DFT results

W3MoTe8 [P-6m2], -3% biaxial strain in the (0001) plane; HSE06@PBE; calculated VBM–CBM gap 0.99 eV
cubic AuRuMoNb [F-43m], at 2 GPa; SCAN; average DOS within approximately ±0.2 eV of the Fermi level 1.474 states/eV per atom; average electron speed at the Fermi level 2.603 10⁵ m/s
InGaAl2O6 [Cm]; MACE-MPA-0 (machine-learned potential); average volume per atom 11.1 Å³/atom
tetragonal Zr3GeO8 [P-4m2]; SevenNet-0+D3(BJ) (machine-learned potential); average volume per atom 11.1 Å³/atom; vs observed: Zr3GeO8 (I-42m): volume 10.91 Å³/atom (diffraction)
Hf3S5Se, atomically thin sheet, +0.75% biaxial strain in its plane; DFT (PBEsol); conduction-band effective mass 0.40 m_e
rhombohedral SbFeSe3 [R3], +1.6% uniaxial strain along [11-20], other dimensions held; DFT (PBEsol); total magnetic moment per atom 0.00 μB/atom
hcp copper, -0.8% biaxial strain in the (0001) plane; MEAM (force field) (remark: without LO-TO splitting); top zone-centre optical mode 220 cm⁻¹
monoclinic AlGaSe3 [C2/m]; PBEsol+D3(BJ) (remark: doubtful: it includes the strain energy of another functional's geometry); formation energy -0.62 eV atom⁻¹
orthorhombic VTi2HfO8 [Pmmm]; r2SCAN meta-GGA; largest atomic spin magnetic moment 0.870 Bohr magnetons
orthorhombic NbZr2HfO8 [Amm2], on the lattice of HfZr2GeO8; PW91; calculated VBM–CBM gap 0.00 eV
tetragonal Tc4Gd2Mg17 [I-42m]; PBE+U; lattice parameter along the a axis 10.04 Å; cell parameter along the c axis 10.20 Å
tetragonal Ni6PtFe [P4/mmm], +0.5% biaxial strain in the (110) plane; DFT (PBEsol); total magnetic moment per atom 0.86 μB/atom
BaMgC2O6 [R-3c], at 8 GPa; DFT (PBEsol); conduction-band effective mass 1.03 m_e
monoclinic TaZrHf2Se8 [P2/m], -0.5% uniaxial strain along [010]; r2SCAN+D3(BJ); average volume per atom 24.2 Å³/atom
In3GaSe4 [P3m1], +2% uniaxial strain along [1-100]; PBE+D3(BJ); lattice parameter along the a axis 4.019 Å; cell parameter along the c axis 16.51 Å; density 5.317 g/cm³; ⟨dNN⟩ 2.619 Å; shortest Ga–neighbor distance in the first coordination shell 2.541 Å; longest Ga bond length in the first coordination shell 2.628 Å
hexagonal MoNbN2Cl2 [P-6m2]; optB88-vdW (remark: doubtful: it includes the strain energy of another functional's geometry); formation energy -0.31 eV atom⁻¹
orthorhombic NiPtW2 [Pmmm], +0.5% biaxial strain in the (001) plane; DFT (PBE); calculated VBM–CBM gap 0.00 eV
hexagonal Zn2PH [P-6m2], at 4 GPa; DFT-LDA; average DOS within approximately ±0.2 eV of the Fermi level 0.082 states/eV per atom
hcp metallic silver [P63/mmc]; PBE+D3(BJ); average DOS within approximately ±0.2 eV of the Fermi level 0.282 states/eV per atom; average electron speed at the Fermi level 12.88 10⁵ m/s
orthorhombic Ni5Co4Fe2Mn [Pmmm]; DFT (PBEsol); lattice parameter along the a axis 3.494 Å; cell parameter along the b axis 3.496 Å; cell parameter along the c axis 10.38 Å; density 9.117 g/cm³; ⟨dNN⟩ 2.450 Å; shortest Ni–neighbor distance in the first coordination shell 2.444 Å
InGaP2 [P3m1]; PET-OMAD-S+D3(BJ) (machine-learned potential); formation energy -0.23 eV atom⁻¹
Tl3AsSe3 [R3m], on the lattice of Tl3AsS3; r2SCAN meta-GGA; conduction-band effective mass 0.27 m_e
orthorhombic disilicon dinitride oxide [Cmc21], -2.4% biaxial strain in the (010) plane; PET-OMAD-S+D3(BJ) (machine-learned potential); total energy per atom referenced to zero strain 12.28 meV/atom; average of the two in-plane principal stresses (tension taken as positive) -7.049 GPa
trigonal ZnHg2S3 [P3m1]; Stillinger-Weber (force field); bulk modulus B 82 GPa